PBEsol predicts that Na<sub>2</sub>VNO<sub>6</sub> (R32) has a mean atomic volume of 13.7 Å^3/atom.

r2SCAN predicts that TiNiGe<sub>2</sub>Si<sub>2</sub> (C2) has an E<sub>f</sub> of -0.02 eV atom⁻¹.

MACE-MPA-0+D3(BJ) (machine-learned potential) predicts that ScInGa<sub>2</sub>O<sub>6</sub> (P-3m1) has an E<sub>f</sub> of -2.43 eV atom⁻¹.

mBJ predicts that YScInN<sub>3</sub> (Cm) has a directional harmonic mean hole mass ⟨1/m<sub>h</sub>*⟩⁻¹ of 0.573 m_0.

r2SCAN gives a freestanding sheet of BSb a lowest optical phonon frequency at Γ (imaginary shown as negative) of -185.8 cm⁻¹.

HSEsol gives Sc3AlN4 (P4/mmm) (+2.4% uniaxial strain along [110]) a computed minimum direct band gap of 1.016 eV.

r2SCAN gives HfMo<sub>2</sub>N<sub>3</sub> (P-6m2) an E<sub>f</sub> of -0.82 eV atom⁻¹.

PBEsol predicts that ZnSiN<sub>2</sub> (P3m1) has a Hill shear modulus of 94.31 GPa, a polycrystalline Young's modulus (Hill) of 241.5 GPa, an elastic tensor component C<sub>11</sub> of 319.3 GPa, an elastic tensor component C<sub>12</sub> of 125.3 GPa and an elastic tensor component C<sub>13</sub> of 90.83 GPa.

LDA predicts that Cd2SeTe (P3m1) (-1.5% biaxial strain in the (11-20) plane) (remark: without LO-TO splitting) has a highest optical phonon frequency at Γ of 188 cm⁻¹.

LDA gives ordered Cd<sub>0.5</sub>Zn<sub>0.5</sub>ClBr (Cm) ((100) plane strained biaxially by +1%) a computed minimum direct band gap of 3.204 eV.

r2SCAN+rVV10 gives ordered MoS<sub>0.5</sub>Se<sub>1.5</sub> (P-3m1) (P-3m1-ordered, unlike-pair fraction 5%) a mean atomic volume of 20.0 Å^3/atom.

PBE predicts that Ba2MnGe3 (Fddd) has a net spin moment of 0.64 μB per atom.

rev-vdW-DF2 predicts that CoGeH<sub>3</sub> (Cmcm) has a density of states N(E) averaged over approximately E<sub>F</sub> ± 0.2 eV of 0.424 states/eV per atom.

LDA predicts that delafossite CuAlO<sub>2</sub> (R-3m) has a static dielectric constant of 9.3. Experimentally, it has a static permittivity of 5.5 (single crystal, along c, polarized infrared reflectance).

PBEsol gives 21R-SiC (+1.6% biaxial strain parallel to (10-10), zero out-of-plane strain) an electron effective mass m* of 0.45 m_0. Experimentally, unstrained SiC (α, P63mc) has an electron mass of 0.6 m_e (averaged effective mass).

PBEsol gives Mn<sub>2</sub>Pt<sub>3</sub>Ni<sub>3</sub> (P4mm) (uniaxial [100] strain of +3%) a net spin moment of 1.14 μB per atom.